Formula & Space group & System & lab value & Theory & Remark & Surface energy [J/m2] \\
\hline
orthorhombic cobalt monoboride(0 0 1) surface & Pnma, #62 & 5.8-Å-thick slab & - & SevenNet-0 (machine-learned potential) & - & 2.69 \\
cubic TiCoBi(1 1 0) surface & F-43m, #216 & 6.3-Å-thick slab & - & LAK & doubtful: it includes the strain energy of another functional's geometry & 1.34 \\
CdHgZnTe3 & Imm2 & (100) surface, 9.0 Å film & - & r2SCAN & - & 0.23 \\
monoclinic MgCdZnO$_{3}$(0 1 0) surface & Cm, #8 & 6.6-Å-thick slab & - & MACE-MPA-0 (machine-learned potential) & - & 0.92 \\
hexagonal trisodium bismuthide(10-10) surface & P6$_{3}$/mmc, #194 & 9.4-Å-thick slab & - & PBEsol & - & 0.59 \\
monoclinic Nb$_{3}$Al$_{8}$(1 1 0) surface & C2/m, #12 & 10.6-Å-thick slab & - & PET-OMat-S (machine-learned potential) & - & 1.86 \\
WC-type vanadium(III) nitride(11-20) surface & - & 6.9-Å-thick slab & - & PET-OMat-S (machine-learned potential) & - & 3.10 \\
tetragonal PtNiGeSi(1 1 0) surface & P4mm, #99 & 9.5-Å-thick slab & - & revPBE & doubtful: it includes the strain energy of another functional's geometry & 0.63 \\
In5P4As & R3m & (11-20) surface, 4.2 Å film & - & PBE & - & 0.43 \\
cubic elemental sodium(0 0 1) surface & Pm-3n, #223 & 4.1-Å-thick slab & Na (Im-3m): mean surface energy 0.234 J/m² (estimated from the liquid's surface energy at the melting point) & PBE & - & 0.25 \\
hexagonal tungstic oxide(11-20) surface & P6/mmm, #191 & 5.0-Å-thick slab & - & MACE-MPA-0 (machine-learned potential) & - & 1.50 \\
orthorhombic iron diantimonide(0 1 0) surface & Pnnm, #58 & 13.0-Å-thick slab & - & PBE & - & 0.92 \\